Q: What does HSE give for a neutral S antisite on the C site (SC) in GaTi4C2S (P-6m2) (relative to the pure elements, supercell of 32 atoms) (remark: doubtful: it includes the strain energy of another functional's geometry)?
A: The defect formation energy is 0.34 eV.

Q: What does DFT-LDA give for a neutral vacancy on the In sublattice (VIn) (site 2 of 2) in In2ScN3 (P3m1) (relative to the pure elements, supercell of 24 atoms) (remark: doubtful: it includes the strain energy of another functional's geometry)?
A: The defect formation energy is 6.79 eV.

Task: estimate the DFT-LDA result for Zr substituting for Ti (ZrTi) in titanium trisulfide (P21/m) (substituted fraction x = 1/8).
Answer: calculated largest spacing between adjacent energy levels near the Fermi level 0.243 eV and calculated E_gap (HOMO-LUMO) 0.243 eV
When TiS3 (P21/m) is measured, the optical gap is 1.07 eV (at an unstated temperature, from the photocurrent's spectrum, on interconnected ribbons).

Task: estimate the r²SCAN result for the (101) surface of Mg2TiAu3 (P4/mmm) (12.0 Å film).
Answer: near-Fermi-level density of states (DOS, window half-width ≈ 0.2 eV) 0.531 states/eV per atom, near-EF spin polarization 17.18 % and maximum site-projected spin moment 1.060 μB

Task: estimate the r²SCAN result for Cu substituting for Ni (CuNi) (14-fold site) in Al4Ni5Sc (P4/mmm) (substituted fraction x = 1/20).
Answer: lattice constant a 2.890 Å, c lattice constant 14.98 Å, average distance from the impurity site to the 14 nearest atoms 2.675 Å and relative change in volume per atom 0.431 %

Task: estimate the HSE result for Mg3CrN4 (C2/m).
Answer: volume 11.5 Å³/atom

Q: What does MS-PBEl give for iridium diboride (Pmmn)?
A: The volume is 9.5 Å³/atom.

Q: What does GGA-PBEsol give for Ni substituting for Pd (NiPd) in MnP-type palladium monosilicide (substituted fraction x = 1/16)?
A: The energy of substitution is 0.28 eV.

Task: estimate the mBEEF result for a (010)-oriented surface of MoZrSi (Pnma) (5.2 Å thin film) (remark: doubtful: it includes the strain energy of another functional's geometry).
Answer: surface formation energy 2.55 J m-2

Task: estimate the r²SCAN result for Zr substituting for Nb (site 3 of 3) in BaNb7O9 (P4/mmm) (1 in 14).
Answer: near-Fermi-level density of states (DOS, window half-width ≈ 0.4 eV) 0.230 states/eV per atom

Q: What does r²SCAN give for platinum silicide (I4/mcm)?
A: The volume is 19.6 Å³/atom.
In the lab, PtSi (Pnma) shows a volume of 14.95 Å³/atom (diffraction).

Task: estimate the GGA-PBEsol result for Si7C2Ge5 (C2).
Answer: Voigt–Reuss–Hill shear modulus 74.24 GPa, VRH-averaged elastic modulus E 180.6 GPa, Voigt-Reuss-Hill Poisson ratio ν_VRH 0.216 and empirical Vickers hardness estimate 11.21 GPa

Task: estimate the GGA-PBEsol result for Se substituting for S (SeS) (site 2 of 2) in Cr2MnGeS6 (R3) (substituted fraction x = 1/18).
Answer: lattice constant a 5.968 Å, c lattice constant 15.93 Å, average distance from the impurity site to the 4 nearest atoms 2.454 Å and relative change in volume per atom 1.095 %

Q: What does MACE-MPA-0+D3(BJ) (machine-learned potential) give for GaInSe2 (C2/m)?
A: The heat of formation is -0.54 eV/atom.

Q: What does r2SCAN+rVV10 give for MnAuAg (I4mm)?
A: The near-Fermi-level density of states (DOS, window half-width ≈ 0.2 eV) is 0.318 states/eV per atom, the mean carrier speed at the Fermi energy is 8.315 10⁵ m/s, the near-EF spin polarization is -16.04 % and the maximum site-projected spin moment is 4.202 μB.

Task: estimate the HSEsol result for a slab model of the (110) surface of Co2NbMg (approximately 11 Å thick, with In on the outermost Mg sites).
Answer: near-Fermi-level density of states (DOS, window half-width ≈ 0.2 eV) 0.445 states/eV per atom, near-EF spin polarization 6.49 % and maximum site-projected spin moment 1.623 μB

Q: What does r²SCAN give for Pb substituting for Sb (PbSb) in USbBi (P4/nmm) (substituted fraction x = 1/8)?
A: The near-Fermi-level density of states (DOS, window half-width ≈ 0.4 eV) is 0.950 states/eV per atom, the total magnetization of the cell is 0.037 μB and the maximum site-projected spin moment is 2.315 μB.

Q: What does GGA-PBEsol give for Ga2Ca2Sr (P4/mbm) (remark: without LO-TO splitting)?
A: The highest optical phonon frequency at Γ is 170 cm-1.

Task: estimate the HISS result for Al substituting for O (site 2 of 2) in SrNi4O8 (R-3m) (1 in 16).
Answer: calculated largest spacing between adjacent energy levels near the Fermi level 2.189 eV, calculated E_gap (HOMO-LUMO) 2.189 eV, total magnetization of the cell 9 μB and maximum site-projected spin moment 1.765 μB

Task: estimate the GAM result for KCsO (C2/m).
Answer: electron effective mass 0.36 m_0

Task: estimate the r²SCAN result for Pd2CuIn (P3m1).
Answer: lattice constant a 2.938 Å and c lattice constant 8.502 Å

Q: What does r²SCAN give for W2ZrHf3Si6C12 (P31m)?
A: The heat of formation is -0.08 eV/atom.

Task: estimate the GGA-PBEsol result for a slab model of the (001) surface of In2Mg2Ca3 (≈10-Å-thick layer with the outermost Ca substituted by Sr, indices in the ordered crystal's lattice basis).
Answer: mean nearest-neighbour distance 3.144 Å, z_max − z_min of the atomic positions 8.809 Å and separation between a replacement atom and the closest atom in the rest of the thin film 3.432 Å

Q: What does rVV10 give for a neutral S vacancy (site 2 of 3) in Pt4S3Te5 (P3m1) (36-atom cell)?
A: The near-Fermi-level density of states (DOS, window half-width ≈ 0.4 eV) is 0.422 states/eV per atom.